Computed values

Crystal	Space group	Theory	Result	experiment
sabinaite (Na4Zr2TiO4(CO3)4)	-	r²SCAN	average volume of sodium atoms by Bader partitioning 8.5 Å^3; average volume of zirconium atoms by Bader partitioning 9.7 Å^3; average volume of titanium atoms by Bader partitioning 6.8 Å^3; average volume of carbon atoms by Bader partitioning 3.1 Å^3; average volume of oxygen atoms by Bader partitioning 14.2 Å^3	-
TaMo2B2	P4/mbm, tetragonal	r²SCAN	magnitude of e²qQ/h at the Mo site 1.68 MHz; highest zero-field quadrupole resonance frequency of the Mo nuclei 0.503 MHz; EFG V_zz (B) -0.26 ×10²¹ V/m²; η of the EFG at B 0.41; magnitude of e²qQ/h at the B site 0.259 MHz; highest zero-field quadrupole resonance frequency of the B nuclei 0.133 MHz	-
CuPdS6	P-1, triclinic	r2SCAN+rVV10	bulk resistivity times mean free path along the axis where the product is largest 150 ×10⁻¹⁶ Ω m²	-
LaGdZn6Si3	P-6	r²SCAN	bulk resistivity times mean free path along the axis where the product is largest 90.8 ×10⁻¹⁶ Ω m²	-
CuZnP2O7	P21/c, monoclinic	r2SCAN+U	O 2p orbital occupancy per atom 5.1; DOS-weighted average of E − E_VBM over occupied O 2p states -3.26 eV	-
Sr3CaSe4	P4/mmm, tetragonal	r2SCAN+rVV10	∂E_g/∂p -46.1 meV/GPa; calculated hydrostatic deformation potential of the gap (dE_g/dlnV) 2.22 eV; calculated V(∂E_g^dir/∂V) 2.22 eV; incompressibility K 48.1 GPa	-
Rb2PbGeBr6	P21/c, monoclinic	r2SCAN+rVV10	EFG V_zz (Ge) 0.61 ×10²¹ V/m²; η of the EFG at Ge 0.35; magnitude of e²qQ/h at the Ge site 2.89 MHz; highest zero-field quadrupole resonance frequency of the Ge nuclei 0.476 MHz	-
MoCo2Rh	Ama2, orthorhombic	r²SCAN	Mo-4d N(E_F) per eV per Mo atom 0.54; Co-3d N(E_F) per eV per Co atom 0.57; Rh-4d N(E_F) per eV per Rh atom 0.47	-
TiGe	Cmcm, orthorhombic	r²SCAN	mean atomic volume 16 A^3/atom	-
Na3Cr2NpSe6	C2/m, monoclinic	r²SCAN	EFG V_zz (Cr) -0.54 ×10²¹ V/m²; η of the EFG at Cr 0.10; magnitude of e²qQ/h at the Cr site 1.95 MHz; highest zero-field quadrupole resonance frequency of the Cr nuclei 0.978 MHz	-
Tl2YBiS4	P2/m, monoclinic	r2SCAN+rVV10	ΔH_f -1.1 eV atom⁻¹	-
W2Ru5ZnB2	P4/mbm, tetragonal	r²SCAN	bare Drude plasma energy 3.84 eV; minimum principal-axis bare plasma energy ħω_p,min 1.77 eV; total solar absorptance of an opaque surface 42 %; luminous transmittance T_lum for a 10 nm thin film 16 %; hyperbolic window width 0.16 eV; mean ε2 over 800–2500 nm (interband only, no Drude term) 30	-
La2PdZn	P21/m, monoclinic	r²SCAN	hyperbolic window width 0.00 eV; mean ε2 over 800–2500 nm (interband only, no Drude term) 44	-
Tl2HfO3	P21/m, monoclinic	r2SCAN + SOC	VB spin splitting 0.00 meV; valence-band spin-splitting coefficient α 0.00 eV Å; energy separation of the spin-split conduction bands 0.00 meV; conduction band spin splitting parameter α_c 0.00 eV Å	-
ScHf4Rh5	P4/mmm, tetragonal	r²SCAN	ΔH_f -0.9 eV atom⁻¹	-
Ag2Pb3Br8	C2/m	r2SCAN+rVV10	average volume of silver atoms by Bader partitioning 22.4 Å^3; average volume of lead atoms by Bader partitioning 25.4 Å^3; average volume of bromine atoms by Bader partitioning 37.5 Å^3	-
TlOsOBr4	C2/m, monoclinic	r2SCAN+rVV10	average volume of thallium atoms by Bader partitioning 25.8 Å^3; average volume of osmium atoms by Bader partitioning 13.7 Å^3; average volume of oxygen atoms by Bader partitioning 12.0 Å^3; average volume of bromine atoms by Bader partitioning 29.8 Å^3	-
Rb2AsP2	Fmmm	HSE06	calculated band gap 1.2 eV	-
Y8As3Se5	R-3m, rhombohedral	r²SCAN	ΔH_f -2.0 eV atom⁻¹	-
SrAg3Al3	P21/m, monoclinic	r²SCAN	ε_2 at 3 eV excluding the intraband (Drude) term 12; ε_2 at 5 eV excluding the intraband (Drude) term 3.5	-
TiRu3Ga2	P4/mmm	r²SCAN	bulk modulus B_0 228 GPa	-
CaAcReO6	P312, trigonal	r²SCAN	electron effective mass in the ab plane 2.3 m_e; electron effective mass along the c axis 1.1 m_e	-
Li2CaSiO4	I-42m, tetragonal	r²SCAN	average volume of lithium atoms by Bader partitioning 2.9 Å^3; average volume of calcium atoms by Bader partitioning 11.8 Å^3; average volume of silicon atoms by Bader partitioning 2.8 Å^3; average volume of oxygen atoms by Bader partitioning 15.3 Å^3	-
parkerite (Ni3Bi2S2)	-	r²SCAN	elastic tensor component C11 105 GPa; elastic tensor component C12 58.7 GPa; elastic tensor component C13 48.7 GPa; elastic tensor component C22 98.5 GPa; elastic tensor component C23 44.5 GPa; elastic tensor component C33 98.2 GPa	-
Cs4Os2OCl10	Pbca, orthorhombic	r2SCAN + SOC	VB spin splitting 0.00 meV; valence-band spin-splitting coefficient α 0.00 eV Å; energy separation of the spin-split conduction bands 0.00 meV; conduction band spin splitting parameter α_c 0.00 eV Å	-
Th3Si2	P4/mbm, tetragonal	r²SCAN	mean atomic volume 26 A^3/atom	volume = 25.50 Å³/atom (diffraction)
Rb5Ce2Br12	C2/m, monoclinic	r2SCAN+U	average volume of rubidium atoms by Bader partitioning 29.8 Å^3; average volume of cerium atoms by Bader partitioning 19.7 Å^3; average volume of bromine atoms by Bader partitioning 40.1 Å^3	-
SrTaO3	Imma, orthorhombic	r²SCAN	EFG V_zz (Sr) -0.71 ×10²¹ V/m²; η of the EFG at Sr 0.45; magnitude of e²qQ/h at the Sr site 5.26 MHz; highest zero-field quadrupole resonance frequency of the Sr nuclei 0.862 MHz; EFG V_zz (Ta) 0.40 ×10²¹ V/m²; η of the EFG at Ta 0.62	-
double perovskite LiSm2IrO6	-	r²SCAN	size of the spin moment μ_S per iridium atom with spin-orbit interaction, neglecting 4f moments 0.71 Bohr magnetons	-
Rb4CaCl6	R-3c, rhombohedral	r2SCAN + SOC	VB spin splitting 0.00 meV; valence-band spin-splitting coefficient α 0.00 eV Å; energy separation of the spin-split conduction bands 0.00 meV; conduction band spin splitting parameter α_c 0.00 eV Å	-
Ca2Ge2Si	C2/m, monoclinic	r²SCAN	bulk modulus B_0 51 GPa	-
Hf3RhIr2	P4/mmm, tetragonal	r²SCAN	NN Hf–Ir separation 2.82 Å; NN Hf–Rh separation 2.83 Å	-